formula	symmetry	case	theory	remark	highest-frequency Γ mode without LO–TO splitting [cm-1]	expt.
Cs2CdSe2O6	R-3m, No. 166	-	DFT-LDA	without LO-TO splitting	794	-
PbMgSSe	P3m1	-	PET-OMat-S (machine-learned potential)	without LO-TO splitting	309	-
ordered Ge0.125Si0.875	Pm, No. 6	+1.2% uniaxial strain along [001]	DFT (PBEsol)	without LO-TO splitting	495	-
epsilon-indium monoselenide	-	-	DFT-LDA	without LO-TO splitting	231	highest zone-centre phonon = 226 cm⁻¹ (Raman scattering)
AgPbAlAs2	Pmmm	-	PET-OMat-S (machine-learned potential)	without LO-TO splitting	306	-
wurtzite BP	P63mc	-	r2SCAN meta-GGA	without LO-TO splitting	815	BP (zinc blende, F-43m): highest zone-centre phonon = 794 cm⁻¹ (300 K, Raman scattering)
RuCuAl12	Amm2, No. 38	at 2.5 GPa	DFT (PBEsol)	without LO-TO splitting	439	-
TiReSi	P-62m, No. 189	+2% uniaxial strain along [0001]	SevenNet-l3i5 (machine-learned potential)	without LO-TO splitting	364	-
BaGeF6	R-3m	-	WC	without LO-TO splitting	582	-
ordered Hg0.25Zn0.75S	P-4m2, No. 115	+2.4% biaxial strain in the (001) plane	DFT (PBEsol)	without LO-TO splitting	306	-
TiC (titanium carbide)	Fm-3m, No. 225	on the lattice of VC	PET-MAD-S 1.6 (machine-learned potential)	without LO-TO splitting	616	-
Tl2CdSe2O6	R-3m, No. 166	-	MACE-MPA-0 (machine-learned potential)	without LO-TO splitting	713	-